Calculated properties

W3Mo3Ni2 (P4mm), +3% shear strain between [001] and [110]
functional: HSE12+SOC
density of states N(E) averaged over approximately E$_{F}$ ± 0.2 eV: 0.545 states/eV per atom

Cd$_{3}$HfSe$_{2}$Br$_{6}$ (P2$_{1}$/c)
functional: PET-OMat-S (machine-learned potential)
remark: without LO-TO splitting
maximum zone-center phonon frequency (no LO-TO splitting): 228 cm-1

Si4CSn3 (Pmm2), +2% biaxial strain in the (001) plane
functional: GGA-PBEsol
calculated band-gap energy: 0.00 eV

OsFeP$_{2}$ (P2$_{1}$/m)
functional: PET-OMat-S (machine-learned potential)
remark: without LO-TO splitting
maximum zone-center phonon frequency (no LO-TO splitting): 432 cm-1

C10H2I2O2S2 (P21/c)
functional: optB88-vdW
orientationally averaged effective hole mass (harmonic average): 1.481 m_0

NbO (P-6m2)
functional: optB86b-vdW
remark: doubtful: it includes the strain energy of another functional's geometry
formation energy: -1.71 eV atom⁻¹
lab value: NbO (Pm-3m): formation enthalpy = -405.8 kJ/mol, or -2.103 eV/atom (298 K)

InAl$_{2}$ (I4/mmm)
functional: r²SCAN
remark: without LO-TO splitting
maximum zone-center phonon frequency (no LO-TO splitting): 275 cm-1

ScPtCuZn (F$\bar{4}$3m)
functional: PET-OMat-S (machine-learned potential)
remark: without LO-TO splitting
maximum zone-center phonon frequency (no LO-TO splitting): 240 cm-1

Zr2CoNiPb2 (P-4m2)
functional: WC
formation energy: -0.26 eV atom⁻¹

NaNiO$_{2}$ (P2/c)
functional: GGA-PBEsol
mean atomic volume: 9.8 Å3/atom
lab value: NaNiO2 (C2/m): volume = 9.98 Å³/atom (diffraction)

BaSrPb$_{2}$Se$_{4}$ (P2/m)
functional: HSE
calculated band-gap energy: 2.14 eV

CrB-type MoB, -1.6% [010] uniaxial strain
functional: GGA-PBEsol
remark: doubtful: the k-mesh, or the interpolation on it, may be too coarse
density of states N(E) averaged over approximately E$_{F}$ ± 0.2 eV: 0.443 states/eV per atom
average electron speed at the Fermi level: 5.766 10⁵ m/s

BGa$_{2}$Sb$_{3}$As$_{6}$ (P3m1)
functional: r2SCAN+D3(BJ)
density of states N(E) averaged over approximately E$_{F}$ ± 0.4 eV: 0.275 states/eV per atom

Al$_{4}$SnGeTe$_{2}$ (I$\bar{4}$)
functional: HSE
mean atomic volume: 28.5 Å3/atom

Hf$_{6}$CoTe$_{2}$ (P$\bar{6}$2m)
functional: OFR2
density of states N(E) averaged over approximately E$_{F}$ ± 0.2 eV: 0.527 states/eV per atom

Ga$_{3}$Al$_{2}$P$_{4}$Sb (Imm2), (001) plane strained biaxially by +4.5%
functional: GFN1-xTB (tight binding)
elastic strain energy: 24.56 meV atom⁻¹
mean in-plane stress (negative in compression): 3.585 GPa